Simulation summary

SevenNet-0 (machine-learned potential) gives neutral V_Sn (site 1 of 2) in triclinic SnSi3 (P1) (Sn-rich environment, 32 atoms per supercell) an energy of formation of 2.0 eV.
r²SCAN predicts that tetragonal Pd12Au3Sb (P4/mmm) has a lattice parameter along the a axis of 4.004 Å and a lattice parameter c of 15.66 Å.
r²SCAN gives orthorhombic Ni4Zn3Ge (Fmmm) a reflectivity at 589 nm of 54.34 %, a refractive index at 589 nm of 2.045, an absorption index k at 589 nm of 2.940, a refractive index at 193 nm of 1.834 and an absorption index k at 193 nm of 2.263.
r2SCAN+rVV10 gives Al_Zn (next to 3 S and 1 Te) in rhombohedral Zn3S2Te (R3m) (sublattice concentration 1/12) a computed max. energy gap near E_F of 0.730 eV and a computed HOMO-LUMO gap of 0.000 eV.
MACE-MPA-0 (machine-learned potential) predicts that tetragonal Mn2Zr2CGe2 (I4/mmm) (remark: without LO-TO splitting) has a highest-frequency Γ mode without LO–TO splitting of 449 cm⁻¹.
r²SCAN predicts that P_C in Ta3AlC2 MAX phase (sublattice concentration 1/16) has a DOS within ~0.4 eV of E_F of 0.223 states/eV per atom.
GGA-PBEsol predicts that the tetragonal RbLi2F3 (100) surface (I4/mmm) (d_slab = 5.8 Å) has a surface energy per unit area of 0.4 J m⁻².
r2SCAN+rVV10 predicts that triclinic Bi3SbP4S4 (P1) (remark: doubtful: the reference from which the result counts may be unsound) has an E_mix (ref. SbPS and BiPS, both P1) of -9.482 meV per atom.
GGA-PBEsol gives neutral V_As (next to 6 Ir and 3 Zr) in trigonal ZrIrAs (P31m) (calculated in a cell of 27 atoms) a DOS within ~0.4 eV of E_F of 0.499 states/eV per atom.
SOGGA11 gives Cd_Cu in hexagonal ZrAuCu (P-6m2) (sublattice concentration 1/12) (remark: doubtful: it includes the strain energy of another functional's geometry) a substitution energy of 0.2 eV.
GGA-PBEsol predicts that the orthorhombic BaCuMnSe3 (110) surface (Cmcm) (d_slab = 7.6 Å) has a surface energy per unit area of 0.4 J m⁻².
r²SCAN gives the tetragonal BiTeS2O (100) surface (P4/nmm) (d_slab = 11.8 Å) a surface energy per unit area of 0.4 J m⁻².
SevenNet-0+D3(BJ) (machine-learned potential) predicts that neutral V_In (site 1 of 5) in monoclinic In5Al3Sb8 (Cm) (48-atom cell, chemical potentials of the pure elements) has an energy of formation of 1.0 eV.
r2SCAN+D3(BJ)-ATM predicts that La_Sc in rock salt ScN (Fm-3m) (sublattice concentration 1/16) has a substitution energy of 3.7 eV.
HSE12s predicts that Si_C in cubic Ni3ZnC (Pm-3m) (sublattice concentration 1/8) has a DOS within ~0.4 eV of E_F of 0.337 states/eV per atom.
r2SCAN+rVV10 gives Li_Ta in rhombohedral double perovskite Ba2BiTaO6 (sublattice concentration 1/4) (remark: doubtful: the moment doesn't fit the electron count, so bands are partly filled on this k-mesh) a computed max. energy gap near E_F of 1.692 eV and a computed HOMO-LUMO gap of 0.000 eV. Measurements on Ba2BiTaO6 (R-3) find a band gap of 3.2 eV (film, 40 nm, optical absorption).